Simulation summary

TiMoN2 (P4/mmm); DFT (LDA) (remark: without LO-TO splitting); highest optical phonon frequency at Γ: 542 cm^-1
CoHf2 (Fm-3m); DFT-PBE (remark: without LO-TO splitting); highest optical phonon frequency at Γ: 200 cm^-1
Sr₄Bi₂O (I4/mmm); DFT (LDA) (remark: without LO-TO splitting); highest optical phonon frequency at Γ: 309 cm^-1
ordered Hf₀.₆Zr₀.₄C (C2/m); PET-OMat-S (machine-learned potential) (remark: without LO-TO splitting); highest optical phonon frequency at Γ: 643 cm^-1
NbCo₄Ni₃Si₄ (Pm); PET-OMat-S (machine-learned potential) (remark: without LO-TO splitting); highest optical phonon frequency at Γ: 446 cm^-1
Ag₂YTe₂F (Cmmm); PET-MAD-S 1.6 (machine-learned potential) (remark: without LO-TO splitting); highest optical phonon frequency at Γ: 457 cm^-1
In4P2AsSb (Cm); DFT-PBEsol (remark: without LO-TO splitting); highest optical phonon frequency at Γ: 310 cm^-1
cuprite-structure disilver oxide; WC (remark: without LO-TO splitting); highest optical phonon frequency at Γ: 568 cm^-1; vs observed: highest zone-centre phonon 540 cm⁻¹ (powder, 300 K, far-infrared absorption)
wurtzite ZnTe (P63mc); revPBE+D3(BJ) (remark: without LO-TO splitting); highest optical phonon frequency at Γ: 202 cm^-1; vs observed: ZnTe (zinc blende, F-43m): highest zone-centre phonon 177 cm⁻¹ (single crystal, 300 K, off-resonance Raman)
ordered GaAs₀.₅Sb₀.₅ (P-4m2), lattice parameters set to In₂AsSb values; DFT-PBEsol (remark: without LO-TO splitting); highest optical phonon frequency at Γ: 177 cm^-1
MgAl₃ (Cmmm), under biaxial strain of +3% in the (001) plane, other dimensions fixed; MACE-MPA-0 (machine-learned potential) (remark: without LO-TO splitting); highest optical phonon frequency at Γ: 252 cm^-1
Zn₂HfZrO₆ (Fm-3m); DFT-PBE (remark: without LO-TO splitting); highest optical phonon frequency at Γ: 886 cm^-1
rhombohedral barium metatitanate (R3m), P = 10 GPa; DFT-PBE (remark: without LO-TO splitting); highest optical phonon frequency at Γ: 513 cm^-1; vs observed: BaTiO3 (R3m) at ambient pressure: highest zone-centre phonon 522 cm⁻¹ (single crystal, Raman scattering)
fergusonite yttrium orthoniobate, uniaxial strain ε = +0.75% along [001]; DFT-PBEsol (remark: without LO-TO splitting); highest optical phonon frequency at Γ: 795 cm^-1; vs observed: unstrained YNbO4 (M fergusonite (monoclinic), C2/c): highest zone-centre phonon 832 cm⁻¹ (Raman-active modes only, Raman spectroscopy)
GaAl₂AsSb₂ (Imm2), P = 3 GPa; DFT-r2SCAN (remark: without LO-TO splitting); highest optical phonon frequency at Γ: 373 cm^-1
Li₂CdGe (Fm-3m); DFT-r2SCAN (remark: without LO-TO splitting); highest optical phonon frequency at Γ: 329 cm^-1